First-principles data

U2RhC2 (I4/mmm), (001) surface, 6.2 Å film; optB86b-vdW; work function: 3.26 eV
Ti-Pt-Cu-Al compound TiPtCuAl (F-43m, cubic), (110) surface plane, 4.3 Å film; r2SCAN+SOC; surface energy: 1.81 J/m^2
WRh3 (P63/mmc), Ga substituting for W, 8.33% Ga; PBEsol; average DOS within approximately ±0.4 eV of the Fermi level: 0.677 states/eV per atom
Ti-Ni compound Ti4Ni3 (R-3, rhombohedral), tungsten incorporated on the titanium sublattice (W_Ti) (site 1 of 3), 1 in 16; rVV10 (remark: doubtful: it includes the strain energy of another functional's geometry); substitution energy: -0.35 eV
manganese chromium oxide MnCr2O8 (P-3, trigonal), free-standing 2D crystal, 1 layer; r2SCAN; IP: 9.03 eV
Cu2PtC6N8H6 (P-3m1, trigonal), neutral hydrogen vacancy (V_H), 69-atom cell; HISS (remark: doubtful); calculated max. energy gap near EF: 3.365 eV
lithium thallium chloride Li2TlCl3 (Immm, orthorhombic), (010) surface plane, 12.8 Å film; PET-OMat-S (machine-learned potential); surface energy: 0.11 J/m^2
CaSnTeO6 (P312), (11-20) surface, 7.9 Å film; HSE06; average nearest-neighbor distance ⟨dNN⟩: 1.935 Å; vertical distance between the film's topmost and bottommost nuclei: 7.279 Å; shortest interatomic distance: 1.809 Å
InGaAsSb(110) surface (P2221, orthorhombic), 13.0 Å film; HSE06 (remark: doubtful: it includes the strain energy of another functional's geometry); surface energy: 0.45 J/m^2
iron gallium germanide Fe4GaGe3 (R3, rhombohedral); PBEsol+DMFT; long-time d-shell moment in the paramagnet (maximum over sites): 0.757 Bohr magnetons; maximum equal-time d-shell moment: 1.836 Bohr magnetons
Ba2CaMgCd2P2As2 (Cm, monoclinic); MS0; E_form: -0.91 eV atom⁻¹
palladium(II) oxide chloride (Pd2OCl2) (I41/amd, tetragonal); r2SCAN; lattice constant a: 6.368 Å; lattice constant c: 9.878 Å [experimental value: a = 6.313, c = 9.872 Å (cell quoted from ICSD 61333)]